LiScS2 [No. 166]
functional: r2SCAN meta-GGA
lattice thermal conductivity along a at 300 K by the Boltzmann equation in r2SCAN: 6.82 W/(m K)
lattice thermal conductivity along b at 300 K by the Boltzmann equation in r2SCAN: 6.82 W/(m K)
lattice thermal conductivity along c at 300 K by the Boltzmann equation in r2SCAN: 2.45 W/(m K)
free path beyond which half of the heat is carried at 300 K by the Boltzmann equation in r2SCAN: 14.3 nm
mean lattice thermal conductivity with one isotope of each element at 300 K by the Boltzmann equation in r2SCAN: 5.39 W/(m K)
share of the heat-carrying phonons' scattering that is by four-phonon collisions at 300 K by the Boltzmann equation in r2SCAN: 18.3 %

Ag2MgSiTe4 [No. 121]
functional: r2SCAN+rVV10
lattice thermal conductivity along a at 300 K by the Boltzmann equation in r2SCAN: 1.09 W/(m K)
lattice thermal conductivity along b at 300 K by the Boltzmann equation in r2SCAN: 1.09 W/(m K)
lattice thermal conductivity along c at 300 K by the Boltzmann equation in r2SCAN: 0.72 W/(m K)
free path beyond which half of the heat is carried at 300 K by the Boltzmann equation in r2SCAN: 11.4 nm
mean lattice thermal conductivity with one isotope of each element at 300 K by the Boltzmann equation in r2SCAN: 0.98 W/(m K)
share of the heat-carrying phonons' scattering that is by four-phonon collisions at 300 K by the Boltzmann equation in r2SCAN: 28.6 %

chalcopyrite cadmium silicon arsenide
functional: r2SCAN meta-GGA
lattice thermal conductivity along a at 300 K by the Boltzmann equation in r2SCAN: 7.91 W/(m K)
lattice thermal conductivity along b at 300 K by the Boltzmann equation in r2SCAN: 7.91 W/(m K)
lattice thermal conductivity along c at 300 K by the Boltzmann equation in r2SCAN: 7.14 W/(m K)
free path beyond which half of the heat is carried at 300 K by the Boltzmann equation in r2SCAN: 238.0 nm
mean lattice thermal conductivity with one isotope of each element at 300 K by the Boltzmann equation in r2SCAN: 7.77 W/(m K)
share of the heat-carrying phonons' scattering that is by four-phonon collisions at 300 K by the Boltzmann equation in r2SCAN: 14.1 %

sodium orthoantimonate (Na3SbO4) [No. 13]
functional: r2SCAN+rVV10
lattice thermal conductivity along a at 300 K by the Boltzmann equation in r2SCAN: 3.99 W/(m K)
lattice thermal conductivity along b at 300 K by the Boltzmann equation in r2SCAN: 3.05 W/(m K)
lattice thermal conductivity along c at 300 K by the Boltzmann equation in r2SCAN: 4.73 W/(m K)
free path beyond which half of the heat is carried at 300 K by the Boltzmann equation in r2SCAN: 22.9 nm
mean lattice thermal conductivity with one isotope of each element at 300 K by the Boltzmann equation in r2SCAN: 3.92 W/(m K)
share of the heat-carrying phonons' scattering that is by four-phonon collisions at 300 K by the Boltzmann equation in r2SCAN: 16.0 %

scheelite-type BaMoO4 [I41/a]
functional: r2SCAN meta-GGA
lattice thermal conductivity along a at 300 K by the Boltzmann equation in r2SCAN: 2.76 W/(m K)
lattice thermal conductivity along b at 300 K by the Boltzmann equation in r2SCAN: 2.76 W/(m K)
lattice thermal conductivity along c at 300 K by the Boltzmann equation in r2SCAN: 2.23 W/(m K)
free path beyond which half of the heat is carried at 300 K by the Boltzmann equation in r2SCAN: 15.6 nm
mean lattice thermal conductivity with one isotope of each element at 300 K by the Boltzmann equation in r2SCAN: 2.60 W/(m K)
share of the heat-carrying phonons' scattering that is by four-phonon collisions at 300 K by the Boltzmann equation in r2SCAN: 12.2 %

InSiTe3 [No. 162]
functional: r2SCAN+rVV10
lattice thermal conductivity along a at 300 K by the Boltzmann equation in r2SCAN: 2.47 W/(m K)
lattice thermal conductivity along b at 300 K by the Boltzmann equation in r2SCAN: 2.47 W/(m K)
lattice thermal conductivity along c at 300 K by the Boltzmann equation in r2SCAN: 0.90 W/(m K)
free path beyond which half of the heat is carried at 300 K by the Boltzmann equation in r2SCAN: 44.4 nm
mean lattice thermal conductivity with one isotope of each element at 300 K by the Boltzmann equation in r2SCAN: 1.97 W/(m K)
share of the heat-carrying phonons' scattering that is by four-phonon collisions at 300 K by the Boltzmann equation in r2SCAN: 6.2 %
experiment: InSiTe3 (P-3): thermal conductivity = 0.75 W/(m K) (polycrystal, 95% dense, 295 K, laser flash)

GeSi2S6 [C2/c]
functional: r2SCAN meta-GGA
lattice thermal conductivity along a at 300 K by the Boltzmann equation in r2SCAN: 3.39 W/(m K)
lattice thermal conductivity along b at 300 K by the Boltzmann equation in r2SCAN: 2.94 W/(m K)
lattice thermal conductivity along c at 300 K by the Boltzmann equation in r2SCAN: 2.79 W/(m K)
free path beyond which half of the heat is carried at 300 K by the Boltzmann equation in r2SCAN: 34.9 nm
mean lattice thermal conductivity with one isotope of each element at 300 K by the Boltzmann equation in r2SCAN: 3.06 W/(m K)
share of the heat-carrying phonons' scattering that is by four-phonon collisions at 300 K by the Boltzmann equation in r2SCAN: 19.0 %

PrInTe2 [R-3m]
functional: r2SCAN+rVV10
remark: without scattering by electrons
lattice thermal conductivity along a at 300 K by the Boltzmann equation in r2SCAN: 1.39 W/(m K)
lattice thermal conductivity along b at 300 K by the Boltzmann equation in r2SCAN: 1.39 W/(m K)
lattice thermal conductivity along c at 300 K by the Boltzmann equation in r2SCAN: 1.12 W/(m K)
mean lattice thermal conductivity with one isotope of each element at 300 K by the Boltzmann equation in r2SCAN: 1.30 W/(m K)
lattice thermal conductivity in its best direction at 300 K by the Boltzmann equation in r2SCAN: 1.39 W/(m K)

Tl2Cu2HfS4 [No. 12]
functional: r2SCAN meta-GGA
lattice thermal conductivity along a at 300 K by the Boltzmann equation in r2SCAN: 0.82 W/(m K)
lattice thermal conductivity along b at 300 K by the Boltzmann equation in r2SCAN: 1.26 W/(m K)
lattice thermal conductivity along c at 300 K by the Boltzmann equation in r2SCAN: 0.43 W/(m K)
free path beyond which half of the heat is carried at 300 K by the Boltzmann equation in r2SCAN: 4.1 nm
mean lattice thermal conductivity with one isotope of each element at 300 K by the Boltzmann equation in r2SCAN: 0.84 W/(m K)
share of the heat-carrying phonons' scattering that is by four-phonon collisions at 300 K by the Boltzmann equation in r2SCAN: 24.2 %

Hf3SnO8 [P2]
functional: r2SCAN meta-GGA
lattice thermal conductivity along a at 300 K by the Boltzmann equation in r2SCAN: 13.01 W/(m K)
lattice thermal conductivity along b at 300 K by the Boltzmann equation in r2SCAN: 8.49 W/(m K)
lattice thermal conductivity along c at 300 K by the Boltzmann equation in r2SCAN: 12.74 W/(m K)
free path beyond which half of the heat is carried at 300 K by the Boltzmann equation in r2SCAN: 58.7 nm
mean lattice thermal conductivity with one isotope of each element at 300 K by the Boltzmann equation in r2SCAN: 11.48 W/(m K)
share of the heat-carrying phonons' scattering that is by four-phonon collisions at 300 K by the Boltzmann equation in r2SCAN: 3.0 %

Y2TeSe2 [No. 71]
functional: r2SCAN meta-GGA
lattice thermal conductivity along a at 300 K by the Boltzmann equation in r2SCAN: 6.22 W/(m K)
lattice thermal conductivity along b at 300 K by the Boltzmann equation in r2SCAN: 5.87 W/(m K)
lattice thermal conductivity along c at 300 K by the Boltzmann equation in r2SCAN: 3.38 W/(m K)
free path beyond which half of the heat is carried at 300 K by the Boltzmann equation in r2SCAN: 24.0 nm
mean lattice thermal conductivity with one isotope of each element at 300 K by the Boltzmann equation in r2SCAN: 5.22 W/(m K)
share of the heat-carrying phonons' scattering that is by four-phonon collisions at 300 K by the Boltzmann equation in r2SCAN: 16.5 %

SiTeS [No. 14]
functional: r2SCAN+D4
lattice thermal conductivity along a at 300 K by the Boltzmann equation in r2SCAN: 0.93 W/(m K)
lattice thermal conductivity along b at 300 K by the Boltzmann equation in r2SCAN: 1.64 W/(m K)
lattice thermal conductivity along c at 300 K by the Boltzmann equation in r2SCAN: 3.12 W/(m K)
share of the heat-carrying phonons' scattering that is by four-phonon collisions at 300 K by the Boltzmann equation in r2SCAN: 16.8 %
free path beyond which half of the heat is carried at 300 K by the Boltzmann equation in r2SCAN: 21.0 nm
mean lattice thermal conductivity with one isotope of each element at 300 K by the Boltzmann equation in r2SCAN: 1.86 W/(m K)

MgIn2N2 [No. 166]
functional: r2SCAN meta-GGA
lattice thermal conductivity along a at 300 K by the Boltzmann equation in r2SCAN: 9.87 W/(m K)
lattice thermal conductivity along b at 300 K by the Boltzmann equation in r2SCAN: 9.87 W/(m K)
lattice thermal conductivity along c at 300 K by the Boltzmann equation in r2SCAN: 9.24 W/(m K)
free path beyond which half of the heat is carried at 300 K by the Boltzmann equation in r2SCAN: 34.7 nm
mean lattice thermal conductivity with one isotope of each element at 300 K by the Boltzmann equation in r2SCAN: 9.68 W/(m K)
share of the heat-carrying phonons' scattering that is by four-phonon collisions at 300 K by the Boltzmann equation in r2SCAN: 7.1 %

Sr3Al2N4 [No. 52]
functional: r2SCAN meta-GGA
lattice thermal conductivity along a at 300 K by the Boltzmann equation in r2SCAN: 2.74 W/(m K)
lattice thermal conductivity along b at 300 K by the Boltzmann equation in r2SCAN: 5.84 W/(m K)
lattice thermal conductivity along c at 300 K by the Boltzmann equation in r2SCAN: 2.63 W/(m K)
free path beyond which half of the heat is carried at 300 K by the Boltzmann equation in r2SCAN: 10.0 nm
mean lattice thermal conductivity with one isotope of each element at 300 K by the Boltzmann equation in r2SCAN: 3.78 W/(m K)
share of the heat-carrying phonons' scattering that is by four-phonon collisions at 300 K by the Boltzmann equation in r2SCAN: 5.8 %

CaCdZn2Se4 [No. 82]
functional: r2SCAN+rVV10
lattice thermal conductivity along a at 300 K by the Boltzmann equation in r2SCAN: 2.06 W/(m K)
lattice thermal conductivity along b at 300 K by the Boltzmann equation in r2SCAN: 2.06 W/(m K)
lattice thermal conductivity along c at 300 K by the Boltzmann equation in r2SCAN: 1.64 W/(m K)
free path beyond which half of the heat is carried at 300 K by the Boltzmann equation in r2SCAN: 12.0 nm
mean lattice thermal conductivity with one isotope of each element at 300 K by the Boltzmann equation in r2SCAN: 1.94 W/(m K)
share of the heat-carrying phonons' scattering that is by four-phonon collisions at 300 K by the Boltzmann equation in r2SCAN: 15.5 %

silicon disulfide (SiS2) [No. 14]
functional: r2SCAN+rVV10
lattice thermal conductivity along a at 300 K by the Boltzmann equation in r2SCAN: 0.90 W/(m K)
lattice thermal conductivity along b at 300 K by the Boltzmann equation in r2SCAN: 2.51 W/(m K)
lattice thermal conductivity along c at 300 K by the Boltzmann equation in r2SCAN: 2.93 W/(m K)
free path beyond which half of the heat is carried at 300 K by the Boltzmann equation in r2SCAN: 11.2 nm
mean lattice thermal conductivity with one isotope of each element at 300 K by the Boltzmann equation in r2SCAN: 2.14 W/(m K)
share of the heat-carrying phonons' scattering that is by four-phonon collisions at 300 K by the Boltzmann equation in r2SCAN: 15.3 %

Ag2MgGeS4 [No. 82]
functional: r2SCAN meta-GGA
lattice thermal conductivity along a at 300 K by the Boltzmann equation in r2SCAN: 0.70 W/(m K)
lattice thermal conductivity along b at 300 K by the Boltzmann equation in r2SCAN: 0.70 W/(m K)
lattice thermal conductivity along c at 300 K by the Boltzmann equation in r2SCAN: 0.59 W/(m K)
free path beyond which half of the heat is carried at 300 K by the Boltzmann equation in r2SCAN: 6.7 nm
mean lattice thermal conductivity with one isotope of each element at 300 K by the Boltzmann equation in r2SCAN: 0.67 W/(m K)
share of the heat-carrying phonons' scattering that is by four-phonon collisions at 300 K by the Boltzmann equation in r2SCAN: 32.0 %

calcium orthogermanate (Ca2GeO4) [No. 62]
functional: r2SCAN meta-GGA
lattice thermal conductivity along a at 300 K by the Boltzmann equation in r2SCAN: 5.09 W/(m K)
lattice thermal conductivity along b at 300 K by the Boltzmann equation in r2SCAN: 7.96 W/(m K)
lattice thermal conductivity along c at 300 K by the Boltzmann equation in r2SCAN: 8.07 W/(m K)
free path beyond which half of the heat is carried at 300 K by the Boltzmann equation in r2SCAN: 48.1 nm
mean lattice thermal conductivity with one isotope of each element at 300 K by the Boltzmann equation in r2SCAN: 7.17 W/(m K)
share of the heat-carrying phonons' scattering that is by four-phonon collisions at 300 K by the Boltzmann equation in r2SCAN: 3.3 %
experiment: Ca2GeO4 (cunyite, Pnma): thermal conductivity = 0.03 W/(cm K) (298 K, Cr4+-doped laser crystal)

MgIn2SnAs4 [I-42m]
functional: r2SCAN+rVV10
lattice thermal conductivity along a at 300 K by the Boltzmann equation in r2SCAN: 12.69 W/(m K)
lattice thermal conductivity along b at 300 K by the Boltzmann equation in r2SCAN: 12.69 W/(m K)
lattice thermal conductivity along c at 300 K by the Boltzmann equation in r2SCAN: 12.55 W/(m K)
free path beyond which half of the heat is carried at 300 K by the Boltzmann equation in r2SCAN: 273.3 nm
mean lattice thermal conductivity with one isotope of each element at 300 K by the Boltzmann equation in r2SCAN: 12.74 W/(m K)
share of the heat-carrying phonons' scattering that is by four-phonon collisions at 300 K by the Boltzmann equation in r2SCAN: 13.6 %

ordered Hg0.5Cd0.5Te [No. 115]
functional: r2SCAN+rVV10
lattice thermal conductivity along a at 300 K by the Boltzmann equation in r2SCAN: 0.92 W/(m K)
lattice thermal conductivity along b at 300 K by the Boltzmann equation in r2SCAN: 0.92 W/(m K)
lattice thermal conductivity along c at 300 K by the Boltzmann equation in r2SCAN: 0.79 W/(m K)
free path beyond which half of the heat is carried at 300 K by the Boltzmann equation in r2SCAN: 10.1 nm
mean lattice thermal conductivity with one isotope of each element at 300 K by the Boltzmann equation in r2SCAN: 0.88 W/(m K)
share of the heat-carrying phonons' scattering that is by four-phonon collisions at 300 K by the Boltzmann equation in r2SCAN: 44.0 %

CuBe2GaTe4 [I-42m]
functional: r2SCAN+rVV10
lattice thermal conductivity along a at 300 K by the Boltzmann equation in r2SCAN: 22.54 W/(m K)
lattice thermal conductivity along b at 300 K by the Boltzmann equation in r2SCAN: 22.54 W/(m K)
lattice thermal conductivity along c at 300 K by the Boltzmann equation in r2SCAN: 18.94 W/(m K)
free path beyond which half of the heat is carried at 300 K by the Boltzmann equation in r2SCAN: 161.6 nm
mean lattice thermal conductivity with one isotope of each element at 300 K by the Boltzmann equation in r2SCAN: 22.68 W/(m K)
share of the heat-carrying phonons' scattering that is by four-phonon collisions at 300 K by the Boltzmann equation in r2SCAN: 11.3 %

strontium orthoborate (Sr3(BO3)2) [No. 167]
functional: r2SCAN meta-GGA
lattice thermal conductivity along a at 300 K by the Boltzmann equation in r2SCAN: 1.32 W/(m K)
lattice thermal conductivity along b at 300 K by the Boltzmann equation in r2SCAN: 1.32 W/(m K)
lattice thermal conductivity along c at 300 K by the Boltzmann equation in r2SCAN: 1.21 W/(m K)
free path beyond which half of the heat is carried at 300 K by the Boltzmann equation in r2SCAN: 1.8 nm
mean lattice thermal conductivity with one isotope of each element at 300 K by the Boltzmann equation in r2SCAN: 1.38 W/(m K)
share of the heat-carrying phonons' scattering that is by four-phonon collisions at 300 K by the Boltzmann equation in r2SCAN: 26.3 %

MgCd2ZnSe4 [No. 82]
functional: r2SCAN+rVV10
lattice thermal conductivity along a at 300 K by the Boltzmann equation in r2SCAN: 5.21 W/(m K)
lattice thermal conductivity along b at 300 K by the Boltzmann equation in r2SCAN: 5.21 W/(m K)
lattice thermal conductivity along c at 300 K by the Boltzmann equation in r2SCAN: 4.80 W/(m K)
free path beyond which half of the heat is carried at 300 K by the Boltzmann equation in r2SCAN: 139.4 nm
mean lattice thermal conductivity with one isotope of each element at 300 K by the Boltzmann equation in r2SCAN: 5.17 W/(m K)
share of the heat-carrying phonons' scattering that is by four-phonon collisions at 300 K by the Boltzmann equation in r2SCAN: 18.0 %

GeTeO5 [P21]
functional: r2SCAN meta-GGA
lattice thermal conductivity along a at 300 K by the Boltzmann equation in r2SCAN: 3.41 W/(m K)
lattice thermal conductivity along b at 300 K by the Boltzmann equation in r2SCAN: 6.69 W/(m K)
lattice thermal conductivity along c at 300 K by the Boltzmann equation in r2SCAN: 2.88 W/(m K)
free path beyond which half of the heat is carried at 300 K by the Boltzmann equation in r2SCAN: 15.4 nm
mean lattice thermal conductivity with one isotope of each element at 300 K by the Boltzmann equation in r2SCAN: 4.37 W/(m K)
share of the heat-carrying phonons' scattering that is by four-phonon collisions at 300 K by the Boltzmann equation in r2SCAN: 39.5 %